Computed values

BaMnSb2 (space group I4/mmm), +2.4% biaxial strain parallel to (001) by MACE-MPA-0 (machine-learned potential) (remark: not the ground state) => volume per atom 31.5 Å³ per atom; vs expt.: unstrained BaMnSb2 (I4/mmm): volume = 31.22 Å³/atom (diffraction)
In3Ga2P2As3 (space group R3m), -0.5% biaxial strain parallel to (0001) by r2SCAN+rVV10 => volume per atom 24.6 Å³ per atom
GeSn2N4 (space group I-42d), at 16 GPa by r2SCAN+rVV10 => volume per atom 11.5 Å³ per atom
PbZrO3 (space group Amm2), +1.6% biaxial strain parallel to (001) by r²SCAN => volume per atom 14.9 Å³ per atom; vs expt.: unstrained PbZrO3 (Amm2): volume = 14.36 Å³/atom (diffraction)
ordered Sn0.25Ge0.75 (space group R3m) by PBE => volume per atom 27.2 Å³ per atom
Al3NPAs (space group P3m1), uniaxially strained by -2.4% along [0001] by LDA => volume per atom 17.0 Å³ per atom
ordered Sn0.5Ge0.5 (space group Imm2) by GFN1-xTB (tight binding) => volume per atom 28.4 Å³ per atom
Ge5Si (space group Imm2) by LDA => volume per atom 21.4 Å³ per atom